trigonal Se (P3121), -2% biaxial strain in the (10-10) plane by EV93 => calculated smallest direct gap 1.527 eV; vs measured: unstrained Se (P3221): smallest direct gap 1.95 eV (at an unstated temperature)
Al$_4$P$_3$N (#160) by PBEsol => formation enthalpy -0.56 eV/atom
Au$_2$Cs$_2$Se$_3$S (#38) by PET-OMat-S (machine-learned potential) => softest optical mode frequency at q = 0 (negative if unstable) 17.39 cm⁻¹
Ta-Mo compound Ta$_5$Mo (#164) by PBEsol => atomic volume 17.2 Å³/atom
B2BrI5 (Pm) by HSE06+BSE => E$_b$^exc of the direct-exciton ground state 2.228 eV, spectral position of the lowest-energy bright exciton 2.859 eV
Hf3Al4B2 (R32) by OFR2 => formation enthalpy -0.25 eV/atom
SnPbZnMgS$_4$ (#10) by MACE-MPA-0 (machine-learned potential) => θ$_D$ from elastic constants 253.6 K
CaAl$_2$S$_4$ (calcium aluminum sulfide) (#166) by r²SCAN+D3(BJ) => atomic volume 22.0 Å³/atom
Zn$_4$Au$_4$Y$_2$CaSr (#12), (001) biaxial strain, ε$_∥$ = +2.4%, ε$_⊥$ = 0 by HISS (remark: doubtful: the average over energy may be far from the value at the Fermi level itself, and can even change the other way) => average DOS within approximately ±0.4 eV of the Fermi level 0.513 states/eV per atom
SrThCl6 (R-3), +0.75% shear strain between [11-20] and [0001] by r2SCAN => static ε$_r$ 7.1
zinc-blende InSb (F-43m), +1.2% uniaxial strain along [110] by PBEsol => calculated energy band gap 0.00 eV; vs measured: unstrained InSb (F-43m): band gap 0.17 eV (298 K, direct)
HfZrO$_4$ (hafnium zirconium oxide) (#115) by PBEsol => atomic volume 10.9 Å³/atom